Computed values

orthorhombic KY2CuS4 [Cmcm, no. 63], -1% biaxial strain in the (001) plane
functional: HSE06
theoretical Eg (direct): 1.956 eV

orthorhombic PtPdSn8 [C222, no. 21], +2% uniaxial strain along [100]
functional: PBE
density of states within about 0.2 eV of the Fermi energy: 0.351 states/eV per atom
strain energy per atom: 2.414 meV/atom
longitudinal stress in uniaxial tension (+) or compression (−): 1.606 GPa

tetragonal FeAg [P4/mmm, no. 123]
functional: rSCAN
average volume per atom: 15 Å³/atom

monoclinic InCuO [P2/c, no. 13]
functional: MACE-MPA-0 (machine-learned potential)
remark: doubtful: it relaxed to a cell whose proportions differ from the given one's by over 8%
Voigt–Reuss–Hill shear modulus: 10.29 GPa
Young's modulus E in the Hill approximation: 28.20 GPa
ν_VRH: 0.370
polycrystalline P-wave velocity: 2.916 km s⁻¹
polycrystalline transverse sound velocity: 1.326 km s⁻¹
Debye temperature from elastic constants: 168.7 K

hexagonal NaAuHg [P-6m2, no. 187]
functional: r2SCAN
ΔEf: -0.3 eV atom⁻¹

trigonal ScGa2AlN4 [P3m1, no. 156], +3.6% biaxial strain in the (0001) plane, other dimensions held
functional: PBE
theoretical Eg (direct): 1.921 eV

Nb4CoP [P4/mcc]
functional: MACE-MPA-0 (machine-learned potential)
ΔEf: -0.5 eV atom⁻¹

orthorhombic WMo3Se8 [Pmm2, no. 25]
functional: GW (G₀W₀@PBE)
theoretical energy band gap: 1.2 eV

cubic CsMnF3 [Pm-3m]
functional: r2SCAN
Debye temperature from elastic constants: 338.3 K

cubic perovskite barium ruthenate
functional: PBE
spin polarization ratio near the Fermi energy: -0.37 %

rhombohedral Co2PCl [R3m, no. 160]
functional: LDA
remark: doubtful: it relaxed to a cell whose proportions differ from the given one's by over 8%
average volume per atom: 15 Å³/atom

GeBi2Te4, free-standing 2D crystal, -1% uniaxial strain along a shortest lattice vector
functional: GLLB-SC
theoretical energy band gap: 1.7 eV

wurtzite InN [P63mc], -1.5% biaxial strain in the (10-10) plane
functional: PBEsol
average volume per atom: 15 Å³/atom
lab value: unstrained InN (P63mc): volume = 15.39 Å³/atom (diffraction)

hexagonal AlInO3 [P63/mmc, no. 194], on the lattice of ScInO3
functional: PBEsol
remark: without LO-TO splitting
maximum zone-center phonon frequency (no LO-TO splitting): 591 cm^-1

orthorhombic Ta2AuLi [Pmmm, no. 47]
functional: PBE
crystal density: 13.98 g/cm³
average nearest-neighbor distance ⟨dNN⟩: 2.738 Å
unit-cell parameter a: 2.871 Å
cell parameter along the b axis: 4.235 Å
length of lattice vector c: 5.526 Å
mean distance between the lithium site and the 12 closest atoms: 2.869 Å

Tl3SbO3 [R3m]
functional: HSE06
theoretical Eg (direct): 2.244 eV